Calculated properties

Sc2CSb (space group P63/mmc) | HSE06 (remark: without LO-TO splitting) | highest phonon wavenumber at q = 0 (without LO–TO splitting) 533 cm⁻¹
ordered In₀.₅Ga₀.₅Ni (space group P4/mmm) | WC | atomic volume 13 Å³ per atom
Zr₂Hf₃Ir intermetallic (space group R3̄m) | optB88-vdW | formation energy per atom -0.4 eV atom⁻¹
Na₅LiCl₃Br₃ (space group P1) | PBEsol | ε_∞ (isotropic average) 2.321 | zero-frequency electronic refractive index (directional average) 1.523
La5NaS8 (space group I-4) | PET-OMat-S+D3(BJ) (machine-learned potential) | atomic volume 23 Å³ per atom
zinc-blende BeS (space group F-43m), +2% uniaxial strain along [001], other dimensions held | GLLB-SC | calculated minimum vertical band gap 7.451 eV
Ti₂Mo intermetallic (space group Fmmm), at the lattice parameters of V₂Mo | r2SCAN+SOC | mean density of states in a window of roughly ±0.2 eV centred on E_F 1.327 states/eV per atom | mean Fermi velocity ⟨v_F⟩ 3.264 10⁵ m/s
VNbN₂ (vanadium niobium nitride) (space group Pmm2) | PBEsol (remark: doubtful) | electrical resistivity at 300 K 24 μΩ-cm
CaSn₂Te₃ (calcium tin telluride) (space group P3̄m1) | rev-vdW-DF2 | m_e* 0.16 m₀
Fe₇Al₂ intermetallic (space group P3̄m1) | WC | mean density of states in a window of roughly ±0.2 eV centred on E_F 0.899 states/eV per atom | DOS spin polarization near E_F -16.27 % | largest on-site spin moment 2.266 μB
SrCuGe₃ (strontium copper germanide) (space group I4mm) | PBEsol | lowest optical phonon frequency at Γ (imaginary shown as negative) 95.30 cm⁻¹
Li2SiSe3 (space group Imm2) | SG4 | formation energy per atom -0.8 eV atom⁻¹
WPt₃In₂ intermetallic (space group P4/mmm) | HSE06 | calculated band gap 0.0 eV
Ti₅Mo₃ intermetallic (space group Pmm2) | optB88-vdW | calculated band gap 0.0 eV [measured: Ti0.625Mo0.375 (alloy, bcc, Im-3m): band gap 0 eV (a metal, no gap)]
YTiGe (space group P4/nmm) | PBEsol+DMFT | maximum PM-phase persistent d-shell moment 0.345 μB | highest instantaneous on-site magnetic moment of the d electrons 1.666 μB | quasiparticle mass renormalisation 1.242
Rh (space group I4/mmm) | rev-vdW-DF2 | atomic volume 14 Å³ per atom [measured: Rh (Fm-3m): volume 13.75 Å³/atom (diffraction)]